At the LAK level, D022 TiAl3 (I4/mmm) shows a mean atomic volume of 15.8 A^3/atom.
At the PBE0 level, scheelite-type BaWO4 (I41/a) (remark: the highest of several in any direction) shows a wavenumber of the LO mode at the zone centre of 917 cm^-1.
According to PBEsol, triclinic WOF₄ (tungsten oxytetrafluoride) (#2) (remark: it relaxed far from the starting structure) has a mean atomic volume of 18.8 A^3/atom. In the lab, WOF4 (C2/m) shows a volume of 14.86 Å³/atom (diffraction).
At the B3LYP level, NaSb (P21/c) (on the r2SCAN+rVV10 structure) shows a calculated bandgap of 1.34 eV. As measured, it has a band gap of 0.82 eV.
According to PBEsol, monoclinic KClO3 (P21/m) has a formation energy of -0.83 eV atom⁻¹. Experiment gives KClO3 (P21/m) a formation enthalpy of -391 kJ/mol, or -0.81 eV/atom (298 K).
According to HSE06, corrected for spin-orbit coupling, monoclinic K₂WO₄ (potassium tungstate) (#12) has a formation energy of -2.19 eV atom⁻¹. In experiments on K2WO4 (C2/m), the formation enthalpy is -1510.3 kJ/mol.
At the RPBE level, orthorhombic YTe₃ (yttrium tritelluride) (#63) (remark: it relaxed far from the starting structure) shows a lattice parameter a of 4.416 angstrom, a b-axis length of 30.499 angstrom and a unit cell dimension c of 4.341 angstrom.
At the BEEF-vdW level, GaV4S8 (F-43m) shows a mean atomic volume of 17.9 A^3/atom. Experimentally, GaV4S8 (F-43m) has a volume of 17.34 Å³/atom (diffraction).